Computed values

crystal & symmetry & functional & remark & formation energy from the elements [eV atom⁻¹] & lab value \\
\hline
Y6AsPS4 & C2/m & LDA & doubtful: it includes the strain energy of another functional's geometry & -2.1 & - \\
SnCuLiMgSe4 & I-4 & PBEsol+D3(BJ) & - & -0.7 & - \\
MoHfS2Te2 & P-6m2 & LDA & - & -0.9 & - \\
KGaH2 (potassium gallium hydride) & Cmcm & SG4 & - & -0.2 & - \\
HgZnSTe & Pmm2 & HSE06 & - & -0.5 & - \\
ScZr2N3 (scandium zirconium nitride) & Immm & PBEsol & - & -2.0 & - \\
SnCu2SiAs4 & I-42m & LDA & - & 0.0 & - \\
Hg7BeSSe7 & P3m1 & PBEsol & - & -0.2 & - \\
CdHg3Te4 (cadmium mercury telluride) & P-4m2 & r²SCAN & - & -0.3 & - \\
SrAuLiSi2 (strontium gold lithium silicide) & I-4m2 & WC & - & -0.5 & - \\
Sr2BiCl (strontium bismuth chloride) & R-3m & PBEsol & - & -1.5 & - \\
Zn4STe3 & R3m & LDA & - & -0.5 & - \\
ZrNi6Al intermetallic & P4/mmm & WC & doubtful: it includes the strain energy of another functional's geometry & -0.5 & - \\
Sc3Ir3Co3Al2In & Imm2 & r2SCAN+rVV10 & - & -0.7 & - \\
PbK2Se2O8 & R-3m & PBEsol & - & -1.3 & - \\
Pt2Si (platinum silicide) & Fm-3m & LDA & - & -0.7 & Pt2Si (I4/mmm): formation enthalpy = -190 kJ/mol, or -0.64 eV/atom (298.15 K, calorimetry) \\